r2SCAN+rVV10, from the elastic constants run on Li2GeTeO6 (R3) finished: polycrystalline P-wave velocity VP = 5.60 km s⁻¹, transverse elastic wave velocity vt of the polycrystalline material = 2.95 km s⁻¹, elastic Debye temperature = 405 K
PBEsol+DMFT at 600 K, paramagnetic run on monoclinic lanthanum nickel manganese oxide La2NiMnO6 (P2_1/c, no. 14), double counting: following, kelvin: 600 finished: paramagnetic DFT+DMFT gap = 2.7 eV, largest long-lived local moment of the paramagnet along a single axis from dynamical mean-field theory = 3.0 μB, largest DMFT instantaneous local moment m_inst along the spin quantisation axis = 3.16 μB [lab value: La2NiMnO6 (P21/c): optical gap 1.42 eV (assuming direct allowed transitions, at an unstated temperature, from a Tauc plot of absorption, on a polycrystal)]
r2SCAN+D3 run on FeOCl-type ZrNI finished: energy cost of exfoliation per unit area (ΔE_exf) = 15.7 meV/Å^2
PBE run on cubic Mg4O(SO4)3 (P-43m, no. 215) finished: E_f = -1.96 eV atom⁻¹